Simulation summary

Cu2 Se3 Sn1 Te1 Zn1 (#8)
functional: HSE06 hybrid DFT
calculated smallest direct band-gap energy E$_g$,dir: 0.50 eV

MgTe (F-43m), temperature: 300
functional: r2SCAN+rVV10
κ$_L$ along c at room temperature (r2SCAN-BTE): 15.23 W/(m·K)

Ba5 Mo2 N7 (#2), start: r²SCAN
functional: G₀W₀@r2SCAN
minimum direct band gap E$_g$ (G0W0 on r2SCAN): 1.81 eV
difference between the direct and fundamental band gaps (G0W0 from r2SCAN): 0.03 eV

Cr3 Cs2 Te6 (#12), (001)-oriented surface
functional: r2SCAN meta-GGA
γ$_{surf}$: 0.21 J/m²

Ir1 Re1 (#187)
functional: the bands' velocities (r2SCAN, with PBEsol's spin-orbit correction)
r2SCAN plasma energy including any spin-orbit correction: 7.31 eV

Mo4 N3 (#139)
functional: r2SCAN meta-GGA
largest site-resolved magnetic moment: 0.57 μB
μ_0M_s: 0.00 T
magnitude of the spin polarization at the Fermi level: 0.00 %
energetic preference for ferromagnetism over the lowest-lying alternative ordering: -24 meV per magnetic atom

As1 O1 Sm1 Zn1 (#129)
functional: HSE06 hybrid DFT
remark: 4f levels left out
calculated bandgap energy: 1.77 eV
experiment: band gap 1.9 eV (optical)

In2 S3 Se1 Zn1 (#10)
functional: r2SCAN meta-GGA
density: 4.57 g cm⁻³
energy above the lowest-energy combination of other phases: 4 meV/atom
E$_{coh}$: 3.33 eV atom⁻¹

Cu2SiSe3 (Cc)
functional: HSE06 with independent particles
electronic contribution to the relative permittivity from HSE06 bands at the independent-particle level: 7.73
optical absorption coefficient at 248 nm (HSE06 bands): 75.81 per μm

tetradymite-type Sb2Te2Se (R-3m), temperature: 300
functional: HSE06+D3
component of the lattice thermal conductivity tensor along c at room temperature (DFT-HSE06, BTE): 0.70 W/(m·K)

Ag1 Na1 O1 (#139)
functional: r2SCAN+rVV10
calculated bandgap energy: 1.56 eV

Bi6 Ga1 O12 (#148)
functional: r2SCAN meta-GGA
heat of formation: -1.18 eV atom⁻¹

Au1 Ga1 Se3 Zn1 (#8)
functional: HSE06 hybrid DFT
electron complexity factor (HSE06): 0.9
HSE06 conduction-band effective mass in the light-mass direction: 0.07 mₑ
HSE06 conduction-band effective mass in the heavy-mass direction: 0.10 mₑ
HSE06 minimum direct CB1–CB2 splitting near the CBM: 2.09 eV
assured HSE06 conduction-band complexity factor: 0.9
assured electron density-of-states effective mass (HSE06): 0.08 mₑ

CsSnSe3 (P-1)
functional: perturbation theory (r2SCAN)
optical dielectric constant (AMSET input): 5.8

AgHg2GaSe4 (Cm)
functional: HSE06 with spin-orbit coupling where it matters, at 300 K
conduction-band DOS effective mass from HSE06: 0.10 mₑ

N6 O1 P4 (#58)
functional: r2SCAN meta-GGA
maximum zone-center phonon frequency without the nonanalytic correction: 1440 cm^-1
Raman efficiency of the most intense line between 700 and 1400 cm⁻¹: 9.8 10⁻⁹ per cm and steradian
integrated intensity of the strongest Raman peak between 700 and 1400 cm⁻¹ relative to the whole spectrum: 4 %
combined scattering efficiency of all Raman peaks from 700 to 1400 cm⁻¹ (longitudinal optical phonons omitted): 42.9 10⁻⁹ per cm and steradian

Ba1 Cd1 F1 P1 (#129)
functional: a model fitted to full electron-phonon transport (PBEsol, on bands fitted to HSE06's)
peak directionally averaged thermoelectric power factor for electrons, predicted by a model fit to full matrix elements: 2.5 μW/(cm K²)

Ba1 La2 S5 Zn1 (#140)
functional: HSE06 hybrid DFT
total magnetic moment per atom: 0.00 μB per atom

O6 Sc2 Te1 (#150)
functional: HSE06 hybrid DFT
calculated bandgap energy: 5.05 eV

Al3 N4 Sc1 (#31)
functional: HSE06 hybrid DFT
calculated bandgap energy: 5.06 eV

Ba1 Ge1 Pt1 (#198)
functional: r2SCAN meta-GGA
bulk modulus B: 73 GPa

Ga2 S4 Sc1 (#166)
functional: r2SCAN+rVV10
bulk modulus B: 38 GPa

Bi1 Mg2 O6 V1 (#62)
functional: r2SCAN meta-GGA
bulk modulus B: 87 GPa

Ti$_3$ZnC$_2$ MAX phase
functional: r2SCAN with the coupling to phonons
linear specific heat coefficient γ$_{el}$ (r2SCAN, incl. any SOC correction): 5.78 mJ/(mol K²)